Calculated properties

Within vdW-DF3-opt2, monoclinic Cu2GeS3 is found to have an elastic stiffness coefficient c33 of 132 GPa, an elastic stiffness coefficient c44 of 27.0 GPa and an elastic stiffness coefficient c66 of 37.9 GPa.

KH (Fm-3m) was studied in PBE, where its formation energy per atom equals -0.20 eV/atom. Experimentally, KH (Fm-3m) has a formation enthalpy of -13.6 kcal/mol (298 K).

γ-CuI (F-43m) was studied in r2SCAN+rVV10, where its bulk modulus B0 equals 47 GPa. As measured, CuI (F-43m) has a bulk modulus of 36.6 GPa (powder, high-pressure neutron diffraction).

ErBiW2O9 (Pnma) was studied in LAK, where its formation energy per atom equals -2.59 eV/atom.

Within r2SCAN0, LiCa3OsO6 (R-3c) is found to have a calculated minimum direct band gap of 3.99 eV.

Within r2SCAN0, 2H-SnS2 (P-3m1) is found to have a static dielectric constant ε0 of 11.4. Experimentally, SnS2 (P-3m1) has a static permittivity of 17.8 (in the basal plane).

Within LAK, Cs2KMnF6 (Fm-3m) is found to have a calculated minimum direct band gap of 1.26 eV.

A15 Nb3Ge (Pm-3n) was studied in MS2, where its net magnetic moment μ equals 0.00 μB per atom.